Simulation summary

TbN (terbium(III) nitride) (Fm3̄m); MS2; lattice parameter along the a axis 4.896 Å; vs measured: a = 4.92 Å
K (elemental potassium) (Im3̄m); revTPSS; lattice parameter along the a axis 5.320 Å; vs measured: a = 5.321 Å (cI2, 298 K)
Heusler Ni₂MnSn; BLYP; lattice parameter along the a axis 6.163 Å; vs measured: a = 6.048 Å (L2_1 (Heusler))
Ce₂O₃ (dicerium trioxide) (P3̄m1); r2SCAN+D4; lattice parameter along the a axis 3.864 Å; c-axis length 6.043 Å; vs measured: a = 3.892, c = 6.059 Å (hexagonal)
Ru2TiGe (Fm-3m); AM05; lattice parameter along the a axis 6.003 Å; vs measured: a = 6.034 Å (polycrystal, 300 K, powder X-ray diffraction)
Tl₄PbTe₃ (I4/mcm); PBE0; lattice parameter along the a axis 8.940 Å; c-axis length 13.377 Å; vs measured: a = 8.856 Å (tetragonal)
CeIn₃ (Pm3̄m); PBE0; lattice parameter along the a axis 4.722 Å; vs measured: a = 4.691 Å (diffraction)
InAlP₂ (I4̄2d); LDA; lattice parameter along the a axis 5.625 Å; c-axis length 11.220 Å
marcasite-type chromium diantimonide; r2SCAN; lattice parameter along the a axis 6.085 Å; lattice parameter b 6.952 Å; c-axis length 3.323 Å; vs measured: a = 6.027, b = 6.874, c = 3.272 Å (diffraction, on the paper's own axes)
tetragonal WSi2 (I4/mmm); revPBE+D3; lattice parameter along the a axis 3.171 Å; c-axis length 7.759 Å; vs measured: a = 3.211, c = 7.868 Å (C11)
Pb₄Ga₄GeS₁₂ (P4̄2₁c); rVV10; lattice parameter along the a axis 12.882 Å; c-axis length 6.141 Å; vs measured: a = 12.673, c = 6.128 Å (tetragonal)
K₂SO₄ (dipotassium sulfate) (Pnma); MS2; lattice parameter along the a axis 7.473 Å; lattice parameter b 5.759 Å; c-axis length 10.073 Å; vs measured: a = 5.77 Å (oP28, on the paper's own axes)